First-principles data

PET-OMat-S (machine-learned potential) predicts that Ca3SiO (Pnma) (P = 3 GPa) has a mean atomic volume of 20 Å^3/atom. When Ca3SiO (Pnma) at ambient pressure is measured, the volume is 20.98 Å³/atom (diffraction).
r²SCAN gives Pt5Ni (P4/mmm) (spins antiparallel between neighbouring (110) planes) a mean atomic volume of 15 Å^3/atom.
rev-vdW-DF2 gives Bi2AsSe2 (C2/m) a mean atomic volume of 28 Å^3/atom.
GGA-PBEsol gives rhombohedral perovskite LaCuO3 (-3% [0001] uniaxial strain) a mean atomic volume of 11 Å^3/atom. Experiment gives unstrained LaCuO3 (R-3c) a volume of 11.54 Å³/atom (diffraction).
r²SCAN+rVV10 gives RhTeCl (C2/m) a mean atomic volume of 23 Å^3/atom.
GGA-PBEsol predicts that BaErP2O8 (P-3m1) has a mean atomic volume of 16 Å^3/atom.
r²SCAN gives Ba2HfNbO6 (Fm-3m) (biaxial ε_∥ = +3%, (111) plane) a mean atomic volume of 15 Å^3/atom.
GGA-PBEsol gives Y2NbVO8 (I-4m2) (+1% biaxial strain in the (110) plane) a mean atomic volume of 14 Å^3/atom.
HSE predicts that Cs4RbCuSb2 (R-3m) (+1% [1-100] uniaxial strain) has a mean atomic volume of 45 Å^3/atom.
PET-OMAD-S (machine-learned potential) predicts that ordered Cd0.5Hg0.5Se (R-3m) has a mean atomic volume of 23 Å^3/atom.
r²SCAN gives Li8SF6 (R-3) a mean atomic volume of 10 Å^3/atom.
r²SCAN gives ordered Sn0.8Ge0.2Te (I4/mmm) (+3% [001] uniaxial strain) a mean atomic volume of 32 Å^3/atom.
PET-OMat-S (machine-learned potential) gives Li3CrH6 (C2/m) a mean atomic volume of 8 Å^3/atom.
r²SCAN gives Ba2LaNbO6 (C2/m) (+1.5% uniaxial strain along [010]) a mean atomic volume of 16 Å^3/atom. Experimentally, unstrained Ba2LaNbO6 (C2/m) has a volume of 15.61 Å³/atom (300 K, diffraction).
vdW-DF-cx predicts that LaTaO4 (I4_1/amd) has a mean atomic volume of 17 Å^3/atom. When LaTaO4 (Cmc21) is measured, the volume is 13.70 Å³/atom (diffraction).
GGA-PBEsol predicts that Mn2CuIn (F-43m) has a mean atomic volume of 14 Å^3/atom.
r²SCAN gives Ag2ZnSiSe2Te2 (C2) a mean atomic volume of 27 Å^3/atom.
r²SCAN gives Mn3FeV2Al2 (Fmmm) (remark: doubtful) a mean atomic volume of 14 Å^3/atom.
GGA-PBEsol gives PuSi (Pnma) a mean atomic volume of 21 Å^3/atom. As measured, PuSi (Pnma) has a volume of 21.85 Å³/atom (diffraction).
GGA-PBEsol gives ordered TiGe0.4Si0.6 (P2/m) (P = 4.5 GPa) a mean atomic volume of 14 Å^3/atom.
r²SCAN predicts that InTaO4 (C2) has a mean atomic volume of 12 Å^3/atom. Experimentally, InTaO4 (P2/c) has a volume of 11.98 Å³/atom (diffraction).
GGA-PBEsol predicts that Sn2BiSbTe5 (P1) (P1 order with 33% unlike pairs) has a mean atomic volume of 33 Å^3/atom.
MS-PBEl gives InSb (Cmcm) (+2% biaxial strain in the (100) plane) a mean atomic volume of 29 Å^3/atom. In the lab, unstrained InSb (F-43m) shows a volume of 34.12 Å³/atom (diffraction).
MS-PBEl gives TiNi3 (Pmmn) (at 10 GPa) a mean atomic volume of 11 Å^3/atom. In experiments on TiNi3 (P63/mmc) at ambient pressure, the volume is 11.67 Å³/atom (diffraction).